{"formula": "Ba2ZrPbO6", "sg": "P4/mmm", "xc": "PBEsol", "formation energy per atom [eV atom⁻¹]": -2.6}
{"formula": "InGa5Sc2N8", "sg": "P-42m", "xc": "PBEsol", "remark": "doubtful", "hole eff. mass (directional harmonic avg.) [m_0]": 3.016}
{"formula": "BaCaCd4Sb4", "sg": "P2/m", "xc": "PBEsol", "calculated E_g [eV]": 0.0}
{"formula": "Cu2CoAl", "sg": "P-3m1", "case": "-0.75% uniaxial strain along [0001]", "xc": "EAM (force field)", "energy relative to the unstrained structure [meV per atom]": 0.308, "uniaxial tensile stress (negative in compression) [GPa]": -1.055}
{"formula": "corundum-type Mg4Ta2O9", "xc": "HSE06@PBE", "calculated E_g^dir [eV]": 6.166}
{"formula": "Ba3HfTi2O9", "sg": "Cmmm", "case": "+2% uniaxial strain along [100]", "xc": "PBE", "calculated E_g^dir [eV]": 2.119}
{"formula": "Ti2TaNi6Pt3", "sg": "Pmm2", "xc": "LDA", "D_calc [g/cm3]": 13.50, "mean nearest-neighbour distance [Å]": 2.549, "a [Å]": 3.715, "b [Å]": 3.724, "cell length c [Å]": 10.80, "mean distance d_avg of the 12 nearest atoms from the Ni site [Å]": 2.584}
{"formula": "Cd2Ta3", "sg": "P4/mbm", "xc": "PET-OMat-S (machine-learned potential)", "remark": "without LO-TO splitting", "highest-frequency Γ mode without LO–TO splitting [cm⁻¹]": 258}
{"formula": "HP3-SiS2", "case": "on the lattice of GeS2", "xc": "GW (G0W0@PBE)", "calculated E_g^dir [eV]": 4.709}
{"formula": "NaInBr4", "sg": "P3m1", "case": "-1.5% uniaxial strain along [11-20], other dimensions held", "xc": "PBE+D3(BJ)", "mean nearest-neighbour distance [Å]": 2.860, "shortest Br–X distance (X in the first shell) [Å]": 2.827, "maximum first-shell bond length around bromine [Å]": 3.294}
{"formula": "InAlO3", "sg": "R32", "case": "+2% biaxial strain in the (10-10) plane, other dimensions held", "xc": "PBEsol", "mean nearest-neighbour distance [Å]": 1.991, "shortest In–X distance (X in the first shell) [Å]": 2.092, "maximum first-shell bond length around indium [Å]": 2.326}
{"formula": "Nb6CrAs4", "sg": "C2/m", "xc": "PBE", "V/N [Å³/atom]": 17}
{"formula": "W2S3Se", "case": "2D form, +1% biaxial strain in its plane", "xc": "GFN1-xTB (tight binding)", "energy relative to the unstrained structure [meV per atom]": 2.479, "avg. in-plane σ_2D (tension > 0) [N/m]": 1.296}
{"formula": "MgCl2", "sg": "P42/mnm", "case": "+2% biaxial strain in the (001) plane, other dimensions held", "xc": "GW (G0W0@LDA)", "calculated E_g [eV]": 7.0, "measured": "unstrained MgCl2 (R-3m): band gap 7.5 eV (estimated from Cl K X-ray emission and absorption spectra)"}
{"formula": "Cd4Sn2SiGeO12", "sg": "R-3", "xc": "MACE-MPA-0 (machine-learned potential)", "incompressibility [GPa]": 173}
{"formula": "NaYAsBr", "sg": "R3m", "case": "-2% biaxial strain in the (0001) plane", "xc": "GW (G0W0@PBEsol)", "calculated E_g^dir [eV]": 2.854}